Computed values

| crystal | space group | system | functional | remark | result | experimental value |
|---|---|---|---|---|---|---|
| lacunar spinel V4AlS8 | F-43m, cubic | - | r²SCANh | - | magnetic moment per atom 0.54 μB/atom | - |
| chromium germanium carbide MAX phase | - | - | vdW-DF2 | - | aggregate shear modulus 66.4 GPa; polycrystalline Young's modulus E 172 GPa; isotropic Poisson's ratio 0.294; c11 217 GPa; c12 106 GPa; c13 88.9 GPa | shear modulus = 80 GPa (211 MAX phase), Young's modulus = 208 GPa (211 MAX phase), Poisson's ratio = 0.29 (211 MAX phase) |
| delafossite copper indium oxide | R-3m, rhombohedral | - | HSEsol | the highest polar mode's | Γ-point TO mode frequency 638 cm^-1 | - |
| CaTe2O5 | P2_1/c, monoclinic | - | B3LYP | - | static dielectric constant 11.7 | CaTe2O5 (phase not stated): static permittivity = 19.3 (ceramic, at 10 GHz) |
| Na2ZnGe2Se6 | I4/mcm | on the r2SCAN+rVV10 structure | DD-RSH-CAM with spin-orbit coupling | - | computed energy band gap 2.81 eV | Na2ZnGe2Se6 (tetragonal): band gap = 2.36 eV |
| bowieite (dirhodium trisulfide) | - | - | r²SCAN+D3 | - | formation energy from the elements -0.65 eV per atom | formation enthalpy = -260 kJ/mol (298 K, thermochemical tables) |
| perovskite potassium trifluoromagnesate | - | r²SCAN-relaxed geometry | r²SCAN with independent particles and G0W0's gap, at long wavelengths | - | refractive index 1.37; birefringence Δn 0.000 | refractive index = 1.404 (at 632.8 nm) |
| Nb2AlC MAX phase | P63/mmc | - | r²SCAN+D4 | - | aggregate shear modulus 122 GPa; polycrystalline Young's modulus E 300 GPa; isotropic Poisson's ratio 0.234; c11 332 GPa; c12 108 GPa; c13 125 GPa | shear modulus = 117 GPa, Young's modulus = 286 GPa, Poisson's ratio = 0.21 |
| zinc cobaltite (ZnCo2O4) | Fd-3m, cubic | - | DFT (r2SCAN) | the highest polar mode's | Γ-point TO mode frequency 665 cm^-1 | - |
| rutile magnesium difluoride | - | - | rev-vdW-DF2 | - | computed lowest direct bandgap 6.93 eV | optical gap = 11.8 eV (single crystal, approximate one-photon absorption edge) |
| erbium trichloride (ErCl3) | C2/m, monoclinic | - | revTPSS | it relaxed far from the starting structure | formation energy from the elements -2.34 eV per atom | formation enthalpy = -996.9 kJ/mol (powder, average of published experimental values) |
| rubidium hexafluorozirconate (Rb2ZrF6) | P-3m1, trigonal | - | PBE0 | the highest polar mode's | Γ-point TO mode frequency 494 cm^-1 | - |
| antifluorite Rb2S | Fm-3m | - | MS2 | - | computed energy band gap 2.36 eV | - |
| rock salt uranium(II) oxide | - | - | vdW-DF-cx | - | unit-cell parameter a 4.811 angstrom | a = 4.92 Å (NaCl type, 298 K) |
| Zn2EuP2 | P-3m1, trigonal | - | BEEF-vdW | - | unit-cell parameter a 4.108 angstrom; cell length c 6.963 angstrom | a = 4.078, c = 6.983 Å (15 K, powder XRD) |
| ZnNa2Ge2S6 | Cc, monoclinic | - | r²SCAN+rVV10 | - | mean atomic volume 22.7 Å³ per atom | volume = 22.68 Å³/atom (293 K, diffraction) |
| potassium monoferrite (KFeO2) | Pbca, orthorhombic | - | PBE0 | - | mean atomic volume 15.8 Å³ per atom | volume = 15.55 Å³/atom (diffraction) |
| Eu3Sb4S9 | Pnma, orthorhombic | - | HSE06+D3 | - | formation energy from the elements -1.15 eV per atom | - |
| cerium monosilicide (CeSi) | Pnma, orthorhombic | - | SCAN | - | μ_spin(Ce) 1.06 Bohr magnetons | - |
| B2 MgY | Pm-3m, cubic | - | PBE0 | - | mean atomic volume 27.8 Å³ per atom | volume = 27.65 Å³/atom (diffraction) |
| Au2Er | I4/mmm, tetragonal | - | DFT (LDA) | - | mean atomic volume 19.1 Å³ per atom | volume = 19.94 Å³/atom (diffraction) |
| cubic sodium chlorate | - | - | DFT (PBE) | of the electrons alone, at long wavelengths | refractive index 1.53; birefringence Δn 0.000 | refractive index = 1.515 (powder, at 589 nm, grain immersion in white light) |
| Sn5Cu6 | C2/c, monoclinic | - | DFT (r2SCAN) | - | c33 146 GPa; c44 37.1 GPa; c66 41.4 GPa | - |
| sinoite (disilicon dinitride oxide) | - | - | rev-vdW-DF2 | - | bulk elastic modulus 115 GPa | - |